## Sn3Si7 (R3m), -1.6% biaxial strain in the (0001) plane
PET-OMat-S (machine-learned potential) results
lowest zone-centre optic mode frequency (negative when imaginary): 44.89 cm-1

## cubic perovskite CaCrO3, under 2.5 GPa
BLYP results
D(E) averaged from about 0.2 eV below to about 0.2 eV above E_F: 0.762 states/eV per atom
near-E_F spin polarization: 95.85 %
largest local magnetic moment (spin contribution): 1.816 μ_B
experimental value: CaCrO3 (orthorhombic GdFeO3-type perovskite, Pnma) at ambient pressure: ordered moment 1.38 μB (powder, for Cr, 1.8 K, zero-field muon spin rotation)

## ordered W0.75Mo0.25O3 (Cm), under 5 GPa
r2SCAN meta-GGA results
computed band gap: 1.47 eV

## cadmium manganese telluride CdMnTe2 (R3m)
rSCAN results
remark: not the ground state
magnetic moment per atom: 1.25 μ_B/atom

## BaZrPb2Se7 (Imma), at 3 GPa
GGA-PBEsol results
computed band gap: 0.00 eV

## zirconium platinum sulfide ZrPtS4, two-dimensional crystal, -1% in-plane uniaxial strain perpendicular to the shortest lattice vector
GGA-PBEsol results
strain energy per atom: 0.633 meV/atom
σ_2D (uniaxial, tensile positive): -0.528 N/m

## FeCuBC (Amm2)
PET-OMat-S (machine-learned potential) results
remark: not the ground state
isotropic shear modulus μ (Hill approximation): 60.28 GPa
modulus of elasticity (Hill average): 160.7 GPa
isotropic Poisson ratio (VRH): 0.333
polycrystalline longitudinal elastic wave velocity v_l: 5.876 km s⁻¹
transverse elastic wave velocity in the polycrystal: 2.940 km s⁻¹
Debye temperature from elastic wave velocities: 481.8 K

## intermetallic MgIn (P4/mmm), -1% equibiaxial strain in (110)
GGA-PBE results
remark: without LO-TO splitting
highest-frequency Γ mode without LO–TO splitting: 191 cm-1